DFT results

| Crystal | Space group | Case | experimental value | Functional | Remark | Result |
|---|---|---|---|---|---|---|
| La2SSe2 | C2/m | - | - | evGW@r2SCAN | - | calculated band gap 3.4 eV |
| As4Te3 | R-3m | - | - | r2SCAN+D3(BJ) | - | density 6.344 g/cm³; mean nearest-neighbor separation 2.772 Å; lattice parameter a 3.986 Å; c-axis lattice parameter 38.95 Å; Te-site bond distance averaged over the first neighbor shell 2.887 Å |
| Sn2MnSe3S3 | Cm | - | - | HSE06 hybrid DFT | - | maximum site-projected spin moment 3.713 μB |
| ordered Ca0.5Sr0.5O2 | C2/m | 12 GPa | - | HSE06 hybrid DFT | - | me* 0.60 mₑ |
| ordered Si0.5Ge0.5 | Pmma | - | - | GFN1-xTB (tight binding) | - | Debye temperature ΘD from the average sound velocity 381.6 K |
| Cd2OSe | I-42d | 4 GPa | - | GGA-PBEsol | - | V/N 20 Å^3/atom |
| MgTe | F-43m | +0.5% biaxial strain in the (110) plane | unstrained MgTe (F-43m): band gap 3.5 eV (quoted in the Experimental column of Table 1) | GW (G0W0 from PBE) | - | calculated band gap 3.6 eV |
| C6VZr5 | C2/m | -0.75% biaxial strain parallel to (001) | - | r2SCAN meta-GGA | - | lattice parameter a 5.625 Å; b lattice parameter 9.746 Å; c-axis lattice parameter 5.683 Å; density 6.541 g/cm³; mean nearest-neighbor separation 2.260 Å; minimum first-shell distance around Zr 2.300 Å |
| Ag2As2Cs3K | Pm | using the Cs3KAg2P2 cell parameters | - | rMGGAC | - | direction-averaged hole mass mh (harmonic mean) 1.990 mₑ |
| C20H8Br2Mn2O8S2 | P-1 | - | - | rVV10 | - | E_form -0.4 eV/atom |
| Ni3Ti | Pmmn | 15 GPa | - | HSE06 hybrid DFT | - | calculated band gap 0.0 eV |
| Pb6STe5 | C2/m | -1% biaxial strain parallel to (010) | - | PET-OMat-S (machine-learned potential) | - | E(ε) − E(0) 1.388 meV/atom; half-trace of the in-plane stress tensor (compression negative) -0.677 GPa |
| K2S7SeSn4 | P1 | +3% (010) biaxial strain, out-of-plane dimension fixed | - | HSE06 hybrid DFT | - | calculated band gap 2.5 eV |
| CeV2 | P6/mmm | - | - | r2SCAN meta-GGA | - | c44 -18.14 GPa |
| CdInNaS4Zn | P1 | P1 atomic arrangement with 60% mixed pairs | - | MACE-MPA-0 (machine-learned potential) | doubtful: this method may have relaxed the cell to another structure than the given one | E_form -0.7 eV/atom |
| Zn2SnSe4 | I-4 | - | - | PBE0 | - | calculated lowest direct band-gap energy E_dir 2.364 eV |